DFT results

- MgCo6Ga6 (P6/mmm): DFT (PBEsol) electronic density of states near the Fermi level (within about 0.4 eV) 0.975 states/eV per atom, spin polarization P close to the Fermi level -48.88 %, largest single-site spin moment (m_max) 0.551 Bohr magnetons
- CsBaNiO3 (Cmce): PBE+U V/N 19.2 Å^3/atom
- BiCuSeO (P4/nmm), -0.8% uniaxial deformation along [100]: DFT (PBEsol) calculated band gap 0.15 eV; vs experiment: unstrained BiCuSeO (ZrSiCuAs type, P4/nmm): band gap 0.8 eV (indirect)
- Be2GaN2Cl (P-6m2): DFT (PBE) (remark: doubtful) static relative permittivity 35.1
- ThCo2Sn2 (P4/nmm), treated as non-magnetic: rVV10 electronic density of states near the Fermi level (within about 0.2 eV) 1.088 states/eV per atom
- SnGe3Si2N8 (Pm), +1.5% biaxial strain in the (001) plane: HSE06@PBE calculated band gap 3.78 eV
- zuktamrurite (FeP2), biaxially strained by +3% in the (001) plane: GW (G₀W₀@PBE) calculated band gap 0.35 eV; vs experiment: unstrained FeP2 (C18, Pnnm): band gap 0.4 eV
- NbSiC2 (R3m), Pm order with 50% unlike pairs: PET-OMat-S (machine-learned potential) V/N 12.5 Å^3/atom
- Ag6AlBi (Pmm2), +1.5% uniaxial deformation along [010]: DFT (PBE) calculated band gap 0.00 eV
- ordered InP0.5Sb0.5 (P-4m2): DFT (PBEsol) V/N 29.8 Å^3/atom
- ScBiSb2Se6, sheet: r2SCAN meta-GGA direction-averaged hole mass m_h (harmonic mean) 0.950 m0
- ordered YGa0.5Al1.5N3 (P3m1): DFT-LDA V/N 10.3 Å^3/atom
- ordered Ga0.5Al0.5N (P3m1): DFT (PBE) wavenumber of the lowest-lying optical phonon at the Brillouin zone centre (negative if imaginary) 182.7 cm⁻¹
- Sn4Ge3Si5 (Cm): PET-OMAD-S (machine-learned potential) ΔH_f 0.17 eV/atom
- KBa2V2O7 (I4mm): PBE+U a-axis length 3.953 Å, unit-cell edge length c 21.67 Å
- ordered Sc0.5Al0.5N (P4/mmm): HSE06 hybrid DFT calculated band gap 1.84 eV
- CaMgFeH6 (F-43m), (110) biaxial strain, ε_∥ = +1.5%, ε_⊥ = 0: GW (G₀W₀@PBE) calculated smallest direct gap 2.610 eV
- TaMnZn (Ama2): DFT (PBEsol) V/N 13.5 Å^3/atom
- CrTi2TaC4 (Cmmm), -2% uniaxial deformation along [001]: DFT (PBE) magnetic moment per atom 0.00 μB per atom
- ReSb4 (P-1), biaxially strained by -1% in the (100) plane: DFT (PBEsol) longest center-to-vertex distance in the Re coordination polyhedron 2.711 Å, strain perpendicular to the (100) plane 0.680 %
- CdPtF6 (R-3): PET-OMat-S (machine-learned potential) V/N 14.9 Å^3/atom; vs experiment: volume 13.82 Å³/atom (diffraction)
- Li2NaGa2 (I4/mmm): PET-OMAD-S (machine-learned potential) V/N 20.6 Å^3/atom
- Ti7C3N4 (R3m), biaxially strained by +1.5% in the (11-20) plane: PET-MAD-S 1.6 (machine-learned potential) total energy per atom referenced to zero strain 7.277 meV per atom, average in-plane stress (tensile positive) 7.734 GPa
- MoFeB2 (I4_1md): DFT (PBEsol) (remark: doubtful: it includes the strain energy of another functional's geometry) ΔH_f -0.46 eV/atom
- Hf5AlSiC3 (R3m), (0001) biaxial strain, ε_∥ = +2%, ε_⊥ = 0: SevenNet-0 (machine-learned potential) total energy per atom referenced to zero strain 13.05 meV per atom, average in-plane stress (tensile positive) 6.447 GPa
- beta-Si3N4: r2SCAN meta-GGA calculated band gap 4.99 eV; vs experiment: Si3N4 (amorphous): band gap 5.0 eV (approximate value)
- GdLaO3 (P3m1): SevenNet-0 (machine-learned potential) wavenumber of the lowest-lying optical phonon at the Brillouin zone centre (negative if imaginary) 91.85 cm⁻¹
- geikielite (MgTiO3), biaxially strained by +2% in the (0001) plane: rigid-ion Morse (force field) V/N 10.9 Å^3/atom; vs experiment: unstrained MgTiO3 (R-3): volume 10.25 Å³/atom (diffraction)
- half-Heusler HfNiSi, biaxially strained by -0.75% in the (001) plane: DFT (PBE) V/N 16.0 Å^3/atom
- Ti2CuAl (P4/mmm): DFT (PBE) ΔH_f -0.24 eV/atom
- Mn2CuSSe2 (P3m1): DFT (PBEsol) mass per unit volume 6.106 g/cc, average distance from each atom to its closest neighbor 2.491 Å, a-axis length 3.591 Å, unit-cell edge length c 8.852 Å, average nearest-neighbor distance at the 3-coordinate Cu site 2.408 Å
- Sr6GaAs5 (P6_3/mcm): optB88-vdW (remark: doubtful: it includes the strain energy of another functional's geometry) ΔH_f -1.21 eV/atom